A15 Nb3Pb [Pm-3n] | r2SCAN | formation energy: 0.03 eV per atom [experiment: formation enthalpy = -41.6 kJ/mol (high-temperature direct synthesis calorimetry)]
tetragonal zirconium(IV) silicate [No. 141] | PBE0 | formation energy: -3.30 eV per atom [experiment: formation enthalpy = -3.515 eV/atom (tetragonal, 298 K)]
cubic CeRh<sub>3</sub> intermetallic [No. 221] | MACE-MPA-0 (a learned potential that was trained on PBE), at its own relaxed structure and not DFT's | formation energy: -0.64 eV per atom
Tl2TeBr6 [P4/mnc] | rev-vdW-DF2 | formation energy: -0.62 eV per atom